r2SCAN+rVV10 predicts that tetragonal Cu3SiSe4 (I-42m) has an area fraction of {001} facets in the Wulff shape of 9 %.
r2SCAN+U gives cubic Li3Cr2As3O12 (Ia-3d) a magnetic moment of 0.00 Bohr magnetons per atom.
r2SCAN+rVV10 gives the (10-1) surface of monoclinic SnPb2Ca3Te6 (C2/m) an E_vac − E_VBM of 4.54 eV.
r2SCAN+U+rVV10 gives Sr2NiF6 (P21/c) (remark: the magnetic order is undecided) a magnetic moment of 0.22 Bohr magnetons per atom.
r²SCAN predicts that hexagonal Zn3Ru (P63/mmc) has a shear elastic modulus of 55 GPa and a tensile modulus of 147 GPa.
PBEsol predicts that LiY4AlSi2 (I4/mcm) has a volume of 23.4 Å3/atom.
RPBE predicts that the (001) surface of triclinic Mn13Si2 (P-1) (remark: on (001), next to Mn) has a ΔE‡(N2* dissociation, RPBE) of 0.88 eV, a DFT-RPBE N2 dissociation barrier starting from the gas-phase molecule of 0.38 eV, a RPBE dissociative adsorption energy of N2 (adjacent fragments) of -1.58 eV and a RPBE energy of the N2 dissociation transition state relative to the gas-phase molecule and clean surface of 0.38 eV.
RPBE gives the (201) surface of orthorhombic Mn4N3 (Cmmm) a RPBE ΔE_ads(*N) of -0.19 eV.
r²SCAN gives niggliite (SnPt) a volume of 20.3 Å3/atom. In the lab, it shows a volume of 19.81 Å³/atom (diffraction).
r2SCAN+U gives CrTi(BO3)2 (R-3) a maximum local moment m_max of 2.50 μ_B, a magnetisation μ0M of 0.00 T and an E(lowest non-FM order) − E(FM) of -2 meV per magnetic atom.
r²SCAN gives the (20-1) surface of Y8Al3AsO19 (P21) (remark: perhaps lowered by a distortion) a γ_surf of 1.25 J/m2.
HSE06 with spin-orbit coupling where it matters, at 300 K predicts that cubic BaH2 (Fm-3m) has a hole density-of-states effective mass (HSE06) of 0.43 m_e.